## AlTlFe (I4mm)
PBEsol+SOC results
mean density of states in a window of roughly ±0.2 eV centred on E_F: 0.977 states/eV per atom
largest local magnetic moment (spin contribution): 1.364 Bohr magnetons
maximum on-site orbital magnetic moment (absolute value): 0.056 Bohr magnetons

## Zr2Al3 (Fdd2)
HSE results
mean density of states in a window of roughly ±0.2 eV centred on E_F: 0.389 states/eV per atom

## ZnSn3S4 (Pm-3m)
DFT-LDA results
mean atomic volume: 21.3 A^3/atom

## TaNb2VN4 (Pmm2), +3% biaxial strain in the (001) plane, other dimensions held
GGA-PBEsol results
lowest zone-center optical phonon frequency (negative if imaginary): 166.5 cm-1

## antiperovskite SnCa3O
r2SCAN50 results
mean atomic volume: 22.2 A^3/atom
observed: volume 22.59 Å³/atom (diffraction)

## GaAl3Ba2O8 (P3)
MACE-MPA-0 (machine-learned potential) results
mean atomic volume: 15.8 A^3/atom

## BiSn2Au4Sb (I-4m2)
r²SCAN results
calculated band gap E_g: 0.00 eV

## Au2U (Cmcm)
GGA-PBEsol results
crystal density: 16.77 g/cm^3
average distance from each atom to its closest neighbor: 2.875 angstrom
cell parameter a: 4.493 angstrom
cell parameter along the b axis: 9.795 angstrom
unit-cell edge length c: 5.688 angstrom
average distance from the Au site to the atoms in its nearest-neighbour shell: 2.981 angstrom

## AlIr3 (I4/mcm), at 5 GPa
r²SCAN results
calculated band gap E_g: 0.00 eV

## GeSb2Te4 (I-4m2)
DFT-LDA results
remark: doubtful: it includes the strain energy of another functional's geometry
ΔH_f: 0.04 eV per atom
observed: GeSb2Te4 (layered tetradymite-like, R-3m): formation enthalpy -79.14 kJ/mol (298 K, silver-saturated, extrapolated from 455-505 K, EMF of galvanic cells)

## Ga7P4Sb3 (R3m)
PET-OMat-S (machine-learned potential) results
Voigt–Reuss–Hill shear modulus: 34.18 GPa
Young's modulus (Voigt–Reuss–Hill average): 85.38 GPa
C11: 104.8 GPa
C12: 31.87 GPa
C13: 29.70 GPa
C33: 118.3 GPa

## AuCsC2 (P4_2/mmc)
HSE results
ΔH_f: 0.14 eV per atom

## SbInF6 (R-3), -0.75% (0001) biaxial strain
GGA-PBEsol results
remark: doubtful
m_h* (harmonic average over directions): 1.484 m0

## Pt4MgCa2Ge3 (P-4m2)
r²SCAN results
mean density of states in a window of roughly ±0.2 eV centred on E_F: 0.544 states/eV per atom
C11: 126.8 GPa
C12: 77.73 GPa
C13: 111.2 GPa
C33: 161.0 GPa
C44: 38.52 GPa

## V3B4 (Immm)
r²SCAN results
mean atomic volume: 8.5 A^3/atom
observed: volume 8.62 Å³/atom (295 K, diffraction)

## Zr2Fe2GeSb (I-42d)
GGA-PBEsol results
ΔH_f: -0.39 eV per atom